crystal & space group & system & functional & remark & result & measured \\
\hline
Ca$_3$Cu$_7$MgZn intermetallic & #160 & - & vdW-DF3-opt1 & - & electronic density of states near the Fermi level (within about 0.4 eV) 0.481 states/eV per atom & - \\
molybdenum chromium antimonide MoCrSb$_4$ & #8 & under biaxial strain of -1.2% in the (001) plane & PET-OMat-S (machine-learned potential) & - & volume per atom 20.7 Å³ per atom & - \\
titanium tantalum tin selenide TiTa$_2$SnSe$_8$ & #10 & - & r2SCAN & - & electronic density of states near the Fermi level (within about 0.4 eV) 0.372 states/eV per atom & - \\
C$_{28}$H$_{18}$N$_2$O$_2$ & #14 & P = 3 GPa & HSE06+D3(BJ) & - & calculated minimum direct band gap 0.772 eV & C28H18N2O2 (P21/c): optical gap 1.7 eV (film, UV-vis absorption edge) \\
TaCo$_3$ intermetallic & #194 & - & HISS & - & volume per atom 11.4 Å³ per atom & TaCo3 (Pm-3m): volume 12.36 Å³/atom (diffraction) \\
monoclinic ordered Hf$_{0.5}$Ti$_{0.5}$CoB$_3$ & C2/m & - & MACE-MPA-0 (machine-learned potential) & - & volume per atom 8.7 Å³ per atom & - \\
europium platinum germanide EuPtGe$_3$ & #107 & at the lattice parameters of EuCoGe$_3$ & PBEsol & - & avg. NN distance r$_{NN}$ 2.527 Å; mean bond length between the Pt site and its 5 nearest neighbours 2.394 Å & - \\
magnesium cadmium mercury selenide MgCdHg$_2$Se$_4$ & #121 & (110) plane strained biaxially by +3%, remaining dimensions unchanged & PBEsol & doubtful: the gap is so narrow that the bands may be crossed or inverted & calculated minimum direct band gap 0.052 eV & - \\
magnesium cadmium fluoride Mg$_3$CdF$_8$ & #65 & under biaxial strain of -1.5% in the (100) plane & PBEsol & - & longest Mg–neighbour distance in the first coordination sphere 2.008 Å; (100) out-of-plane strain 0.794 % & - \\
copper zinc lead telluride Cu$_2$ZnPbTe$_4$ & #39 & - & PBEsol & - & electronic density of states near the Fermi level (within about 0.4 eV) 0.438 states/eV per atom & - \\
Ru$_2$Co$_2$Ni$_3$ intermetallic & #65 & - & PBEsol & - & total magnetic moment per atom 0.67 μ_B/atom & - \\
Cd2Hg2Se3S & Pm & on the lattice of Mg2Hg2Se3S & HSE06 & - & photon energy at which the absorption coefficient reaches 10 μm⁻¹ 2.578 eV; power reflection coefficient at 589 nm 20.31 %; optical constant n at 589 nm 2.612; imaginary refractive index (589 nm) 0.253; optical constant n at 193 nm 2.719; imaginary refractive index (193 nm) 1.796 & - \\
vanadium gold aluminum boride V$_4$AuAlB$_2$ & #187 & - & r2SCAN & - & volume per atom 12.6 Å³ per atom & - \\
AuBSe$_2$ & #122 & - & r2SCAN & - & effective mass of electrons 0.10 m_0 & - \\
ZnSnSSe & #186 & (0001) plane strained biaxially by +1%, remaining dimensions unchanged & revM11 & - & calculated energy gap 5.23 eV & - \\
NiBiNO & #129 & P = 12 GPa & N12 & - & volume per atom 11.9 Å³ per atom & - \\
La$_8$Pt$_2$Se$_2$TeS$_3$ & #12 & under biaxial strain of -2.25% in the (100) plane & PBEsol & - & volume per atom 25.9 Å³ per atom & - \\
C$_{28}$H$_{20}$N$_2$O$_2$S$_2$ & #14 & - & rVV10 & - & lowest q = 0 optical phonon frequency ν$_{opt}$ (minus sign if imaginary) 29.78 1/cm & - \\
weberite-type Gd$_3$NbO$_7$ & #20 & - & PBEsol & - & longest Gd–neighbour distance in the first coordination sphere 2.466 Å & - \\
La4OsRhFe2Si8 & Cm & +1.5% biaxial strain in the (001) plane & optPBE-vdW & - & electronic density of states near the Fermi level (within about 0.4 eV) 0.553 states/eV per atom; total energy per atom referenced to zero strain 5.676 meV/atom; avg. in-plane stress (+ = tension) 3.154 GPa & - \\
palladium silicide Pd$_3$Si & #221 & at the lattice parameters of Ni$_3$Si & HSE06 & - & bulk modulus B 769 GPa & - \\
Hf$_3$GeO & #63 & -2.4% axial strain in the [100] direction & PBEsol & doubtful: the k-mesh, or the interpolation on it, may be too coarse & electronic density of states near the Fermi level (within about 0.2 eV) 0.322 states/eV per atom & - \\
Nb2Co8NiTi & P3m1 & - & PBEsol & - & ρ 9.098 g/cc; avg. NN distance r$_{NN}$ 2.391 Å; lattice parameter a 4.624 Å; lattice constant c 7.529 Å; mean bond length between the Ti site and its 16 nearest neighbours 2.720 Å & - \\
Hg3Be4S3Te4 & R3m & - & r2SCAN & - & volume per atom 24.0 Å³ per atom & - \\
Ag$_2$CuIn$_4$ intermetallic & #12 & P = 3 GPa & r²SCAN-L & - & electronic density of states near the Fermi level (within about 0.2 eV) 0.361 states/eV per atom & - \\
SmHO2 & P21/m & - & PBEsol & - & total magnetic moment per atom 1.25 μ_B/atom & - \\
V3S2Se4 & P3m1 & - & rev-vdW-DF2 & - & ΔE$_f$ -0.80 eV/atom & - \\
Ba$_4$Zn$_2$PNAs$_2$ & #6 & under biaxial strain of -1% in the (001) plane & r2SCAN & - & volume per atom 28.6 Å³ per atom & - \\
Mo3VS8 & Imm2 & - & r²SCAN+rVV10 & - & ΔE$_f$ -1.06 eV/atom & - \\
B4P3As & P3m1 & +1.2% shear strain between [11-20] and [1-100] & evGW0@r²SCAN & - & calculated minimum direct band gap 3.369 eV & - \\
strontium calcium platinum oxide SrCaPt$_2$O$_6$ & #12 & - & r2SCAN & - & mean bond length between the Pt site and its 6 nearest neighbours 2.043 Å & - \\
epsilon-titanium monoxide & - & under biaxial strain of +0.75% in the (0001) plane & HSE03 & - & electronic density of states near the Fermi level (within about 0.2 eV) 0.079 states/eV per atom & - \\